DFT results

Compound, Space group, Case, Theory, Remark, Volume per atom [Å³ per atom], experimental value
B-Ta2O5, -, -, DFT-r2SCAN, -, 12.0, Ta2O5 (Pmmm): volume 12.73 Å³/atom (diffraction)
LaAuGe, P6_3mc, -, SevenNet-l3i5 (machine-learned potential), -, 24.2, volume 23.45 Å³/atom (diffraction)
SnSi2, P3m1, -, DFT-PBE, -, 25.3, -
Si2CGe, P3m1, +0.8% uniaxial strain along [11-20], GFN1-xTB (tight binding), -, 16.6, -
MgAl2O4, Imma, -1.2% (010) biaxial strain, DFT-PBE, -, 9.4, unstrained MgAl2O4 (Fd-3m): volume 9.42 Å³/atom (diffraction)
Li2Pd2PtSN8, C2/m, -, PET-OMat-S (machine-learned potential), -, 10.9, -
ScCr6Ge6, P6/mmm, -, DFT-PBE, -, 14.1, -
LiBiHfTiO6, F-43m, external pressure of 6 GPa, DFT-PBEsol, -, 11.9, -
NbTi2MoN4, P4/mmm, external pressure of 6 GPa, PET-OMat-S (machine-learned potential), -, 9.9, -
Pt3PdSi4, Pm, -, LAK, -, 15.4, -
TiVO4, Pc, -1.5% uniaxial strain along [010], PET-OMat-S (machine-learned potential), -, 10.5, -
fcc Cu, -, -, DFT (LDA), -, 11.0, "volume 11.79 Å³/atom (293 K, diffraction)"
PdNi2, Immm, -, MEAM (force field), -, 12.4, -
SrTiO3, P4mm, -, DFT-PBEsol, -, 11.8, SrTiO3 (Pm-3m): volume 11.85 Å³/atom (diffraction)
CdSb, P4/mmm, -, PET-OMat-S (machine-learned potential), -, 28.9, CdSb (Pbca): volume 28.46 Å³/atom (diffraction)
Pb2FeAsO6, Fm-3m, at 5 GPa, PET-OMat-S (machine-learned potential), -, 11.8, -
Sn2HfSiO8, Cmm2, -, SevenNet-0 (machine-learned potential), -, 11.4, -
AlTaO4, C2/m, -, DFT-PBE, -, 12.1, volume 11.73 Å³/atom (diffraction)
hexagonal YAlO3, P63/mmc, -, DFT-r2SCAN, -, 11.7, volume 12.34 Å³/atom (diffraction)
Mo2VN3, P-3m1, external pressure of 1.5 GPa, SevenNet-0 (machine-learned potential), -, 9.7, -
TiHf2VO8, P2, -, MACE-MPA-0 (machine-learned potential), -, 12.9, -
MoCoAl10, R-3, -, EAM (force field), doubtful: it relaxed to a cell whose proportions differ from the given one's by over 8%, 16.3, -
Ru2Co4InAl, R-3m, -, DFT-PBE, -, 13.3, -
HfSi, Cmmm, -, DFT-PBE, -, 17.7, HfSi (Pnma): volume 16.97 Å³/atom (diffraction)